According to PET-OMat-S (machine-learned potential), InAgPdTi [F-43m, no. 216] (at 4 GPa) (remark: without LO-TO splitting) has a highest-frequency Γ mode without LO–TO splitting of 192 cm-1.
According to LDA, GaInN2 [P3m1, no. 156] (strained +1.2% in shear between [0001] and [1-100]) (remark: without LO-TO splitting) has a highest-frequency Γ mode without LO–TO splitting of 668 cm-1.
At the LDA level, AgAl [R-3m, no. 166] (at the lattice parameters of AlCu) (remark: without LO-TO splitting) shows a highest-frequency Γ mode without LO–TO splitting of 436 cm-1.
According to PET-OMat-S (machine-learned potential), Ta6C5 [C2/m, no. 12] (remark: without LO-TO splitting) has a highest-frequency Γ mode without LO–TO splitting of 700 cm-1.
According to SevenNet-0 (machine-learned potential), Sr2ZrVS6 [P-3m1] (remark: without LO-TO splitting) has a highest-frequency Γ mode without LO–TO splitting of 370 cm-1.
At the SevenNet-0 (machine-learned potential) level, HfRu2SrO6 [Fm-3m, no. 225] (remark: without LO-TO splitting) shows a highest-frequency Γ mode without LO–TO splitting of 707 cm-1.
According to GGA-PBEsol, cubic HfO2 [Fm-3m, no. 225] (remark: without LO-TO splitting) has a highest-frequency Γ mode without LO–TO splitting of 590 cm-1. Experiment gives HfO2 (P21/c) a highest zone-centre phonon of 773 cm⁻¹ (Raman scattering).
According to MACE-MPA-0 (machine-learned potential), In2MgSiO6 [P-6m2, no. 187] (remark: without LO-TO splitting) has a highest-frequency Γ mode without LO–TO splitting of 992 cm-1.
At the GGA-PBEsol level, RuB2 [Pmmn, no. 59] (+1.6% (001) biaxial strain) (remark: without LO-TO splitting) shows a highest-frequency Γ mode without LO–TO splitting of 778 cm-1.
According to SevenNet-0 (machine-learned potential), K4HI3 [P4/mmm, no. 123] (remark: without LO-TO splitting) has a highest-frequency Γ mode without LO–TO splitting of 292 cm-1.
According to GGA-PBEsol, MnP-type PtSi (at 3 GPa) (remark: without LO-TO splitting) has a highest-frequency Γ mode without LO–TO splitting of 411 cm-1.
According to GGA-PBE, Al2PAs [R3m, no. 160] (+1.2% (0001) biaxial strain) (remark: without LO-TO splitting) has a highest-frequency Γ mode without LO–TO splitting of 407 cm-1.
At the GGA-PBEsol level, a nanosheet of BiSbTe3 (remark: without LO-TO splitting) shows a highest-frequency Γ mode without LO–TO splitting of 171 cm-1.
According to r²SCAN, Li2PNO2 [Cmc21] (+3% biaxial strain in the (010) plane, other dimensions held) (remark: without LO-TO splitting) has a highest-frequency Γ mode without LO–TO splitting of 1076 cm-1.
According to GGA-PBE, CuAu-ordered InGaSb2 [P-4m2] (+1.2% uniaxial strain along [100]) (remark: without LO-TO splitting) has a highest-frequency Γ mode without LO–TO splitting of 199 cm-1.
At the GGA-PBEsol level, a nanosheet of WSe2 (remark: without LO-TO splitting) shows a highest-frequency Γ mode without LO–TO splitting of 309 cm-1.